At the LDA level, a neutral Ge vacancy in Si2CGe (Pmm2) (32-atom cell, from the pure elements) (remark: doubtful: it includes the strain energy of another functional's geometry) shows an E_f of 1.0 eV. At the HSE06@PBE level, a sheet of BiAsSe2Te (R3m) (3 layers) shows a calculated minimum vertical band gap of 0.830 eV. According to SevenNet-l3i5 (machine-learned potential), AgNi7 (Fm-3m) has a Voigt–Reuss–Hill shear modulus of 68.25 GPa, an E_VRH of 184.0 GPa, a single-crystal elastic constant C11 of 254.1 GPa, a single-crystal elastic constant C12 of 176.1 GPa, a single-crystal elastic constant C44 of 99.28 GPa and a VRH Poisson's ratio of 0.348. According to PBE, a B1 ScN(110) slab (11.1-Å-thick slab) has a density of states N(E) averaged over approximately EF ± 0.2 eV of 0.062 states/eV per atom. At the r²SCAN level, a ZrHf2C3(10-10) slab (P-3m1) (8.5-Å-thick slab) (remark: doubtful: it includes the strain energy of another functional's geometry) shows a surface energy σ of 4.2 J/m2. According to PBEsol, a NiCoB2(100) slab (P2_1/m) (7.4-Å-thick slab) has a surface energy σ of 2.9 J/m2. According to r²SCAN, NaNCO (Cm) has an electron effective mass m* of 0.64 m_e. At the PBE level, fluorine at the oxygen position in eta-carbide-type Pd2Zr4O (substitution level 1/4) shows a density of states N(E) averaged over approximately EF ± 0.4 eV of 1.010 states/eV per atom. At the PBE0@PBE level, a Bi2Li2Se3S(100) slab (Imm2) (5.6-Å-thick slab) shows a calculated VBM–CBM gap of 2.2 eV. According to r²SCAN, a neutral Ru vacancy in LaRu2Si2 (I4/mmm) (25-atom cell) has a density of states N(E) averaged over approximately EF ± 0.4 eV of 0.517 states/eV per atom. At the r²SCAN level, Nb2ZrTa3N3 (Cm) shows an average distance from Nb to its 3 nearest neighbors of 2.188 Å and an average distance from Zr to its 3 nearest neighbors of 2.229 Å. Measurements on Sb2Se3 (orthorhombic, Pbnm setting, Pnma) find an ionisation energy of 5.13 eV ((100) face, XPS valence band edge and secondary electron cut-off). At the HSE06 level, an ultrathin sheet of Sb2Se3 (Pnma) (2L) shows a VBM depth below vacuum of 5.3 eV.